As measured, unstrained Ba (Im-3m) has a resistivity of 34 μΩ cm (298 K). As measured, unstrained Ba (bcc, Im-3m) has a resistivity of 36 μΩ cm (273 K). We ran DFT (PBEsol) on Ba [Im-3m] (-1.5% biaxial strain in the (001) plane) and found that its basal-plane ρe-ph at 300 K is 31.27 μΩ-cm, its c-axis ρe-ph at 300 K is 30.79 μΩ-cm, its electron-phonon coupling constant λ is 0.282 and its electron mean free path λ (300 K) is 8.836 nm.
We ran MACE-MPA-0 (machine-learned potential) on GaBAs2 [R3m] (at 2.5 GPa) and found that its cell volume per atom is 18.2 Å³/atom.
We ran r2SCAN+D3(BJ) on Y6P3TeSe2 [C2/m] and found that its cell volume per atom is 23.9 Å³/atom.
When CdZnSeTe [Cc] is calculated with r2SCAN meta-GGA, the E_f is -0.67 eV atom⁻¹.
We ran MACE-MPA-0 (machine-learned potential) on Ti4TaW3Al2 [P4mm] and found that its E_f is -0.18 eV atom⁻¹.
Measurements on ScFeO3 (R3c) find an ordered moment of 3.71 μB (for Fe, 5 K, neutron powder diffraction). We ran r2SCAN meta-GGA on ScFeO3 [Amm2] (remark: not the ground state) and found that its highest spin moment of any atom is 3.892 μ_B.
When 2H-SiC (-4.5% strain along [0001], no Poisson relaxation) is calculated with SevenNet-0 (machine-learned potential), the strain energy is 28.25 meV atom⁻¹ and the uniaxial stress σ (positive in tension) is -19.56 GPa.
We ran r2SCAN meta-GGA on Ga2Al2P3Bi [P3m1] and found that its cell volume per atom is 22.9 Å³/atom.
When LaInSe2 [P2_1] is calculated with HSE06 hybrid DFT, the calculated minimum vertical band gap is 0.555 eV.
When Cd2Zn2SeTe3 [R3m] is calculated with PET-OMAD-S (machine-learned potential), the G_VRH is 17.71 GPa, the modulus of elasticity (Hill average) is 47.08 GPa, the elastic tensor component C11 is 70.07 GPa, the elastic tensor component C12 is 31.97 GPa, the elastic tensor component C13 is 31.14 GPa and the elastic tensor component C33 is 85.09 GPa.
When AgAlC4N4 [P-43m] is calculated with HSE06+BSE, the binding energy E_bind of the lowest momentum-direct exciton is 2.044 eV, the energy of the first bright exciton is 3.704 eV and the n at 589 nm including e–h interaction is 1.665.
Experiment gives unstrained CdO (Fm-3m) a volume of 12.94 Å³/atom (diffraction). We ran MS-B86bl on CdO [Fm-3m] (+2.4% (001) biaxial strain) and found that its cell volume per atom is 13.9 Å³/atom.
We ran HSE06 hybrid DFT on Sc2O [P4/nmm] and found that its cell volume per atom is 15.2 Å³/atom.
We ran r2SCAN meta-GGA on SrAg6F8 [R-3] and found that its calculated minimum vertical band gap is 1.256 eV.
Measurements on BiTaO4 (phase not stated) find a density of 9.149 g/cm³ (from XRD lattice parameters). When BiTaO4 [I4_1/amd] is calculated with HSE06 hybrid DFT, the crystal density is 7.990 g/cm3, the mean NN distance is 1.934 Å, the unit-cell edge length a is 7.451 Å, the unit-cell edge length c is 6.796 Å and the ⟨dNN⟩ (Ta site, 4-fold coordination) is 1.847 Å.
When Ge5S3Se2 [R-3m] is calculated with PET-MAD-S 1.6 (machine-learned potential), the E_f is -0.15 eV atom⁻¹.
Experiment gives unstrained AlN (2H, P63mc) a band gap of 6.2 eV (direct). When wurtzite AlN (applied [0001]–[1-100] shear of +1.5%) is calculated with PBE0, the calculated E_gap is 6.50 eV.
When CoRh2Zn [Cmmm] (constrained to the IrRh2Zn lattice) is calculated with r2SCAN meta-GGA, the total magnetic moment per atom is 0.87 μB per atom.
When Nb3Mo3IrAl [R3] is calculated with MACE-MPA-0 (machine-learned potential), the cell volume per atom is 16.4 Å³/atom.
We ran DFT-LDA on SrLi2 [P6/mmm] (remark: without LO-TO splitting) and found that its highest phonon wavenumber at q = 0 (without LO–TO splitting) is 299 cm^-1.
We ran HSE06 hybrid DFT on MgIn2GeO6 [R-3] and found that its calculated E_gap is 3.69 eV.
Experimentally, MgGeN2 (Pna21) has a band gap of 4.28 eV (film, optical transmittance). We ran rMGGAC on MgGeN2 [R3m] (+3% biaxial strain in the (10-10) plane, other dimensions held) and found that its calculated E_gap is 0.62 eV.
When CsZnBiF6 [P312] (ε_biax = -1.5% in the (10-10) plane, all other strains zero) is calculated with DFT (PBEsol) (remark: without LO-TO splitting), the highest phonon wavenumber at q = 0 (without LO–TO splitting) is 433 cm^-1.
We ran DFT (PBEsol) on CsRbSe [P4/nmm] and found that its elastic tensor component C13 is 11.30 GPa, its elastic tensor component C33 is 27.83 GPa, its elastic tensor component C44 is 4.67 GPa, its Hill-averaged Poisson ratio is 0.317, its isotropic aggregate VP is 2.342 km/s and its aggregate shear-wave velocity VS is 1.212 km/s.
When Ba2ZrSnO6 [Fm-3m] is calculated with DFT (PBEsol), the maximum phonon frequency at Γ (simulation cell) is 770.4 cm^-1.
We ran SOGGA11 on SrIrGe3 [Fmm2] and found that its cell volume per atom is 21.0 Å³/atom.
We ran PET-OMAD-S (machine-learned potential) on YRu6P4 [P-6m2] and found that its lowest optical phonon frequency at Γ (imaginary shown as negative) is 78.33 cm^-1.
When BSi2As [I-42d] is calculated with r2SCAN meta-GGA (remark: doubtful: the gap is so narrow that the bands may be inverted), the CBM effective mass is 0.29 m_e.
When Pb2SnS2Te [P3m1] is calculated with PET-MAD-S 1.6 (machine-learned potential), the lowest optical phonon frequency at Γ (imaginary shown as negative) is 29.27 cm^-1.
When NaCd2AlSe4 [I-4] (at a pressure of 2 GPa) is calculated with GW (G₀W₀@r2SCAN), the calculated minimum vertical band gap is 2.920 eV.
We ran r2SCAN meta-GGA on YPd2In [P6_3/mmc] (at a pressure of 9 GPa) (remark: without LO-TO splitting) and found that its highest phonon wavenumber at q = 0 (without LO–TO splitting) is 201 cm^-1.
We ran PET-OMat-S (machine-learned potential) on Zr2Ni2GaSb [I-42d] and found that its K0 is 121 GPa.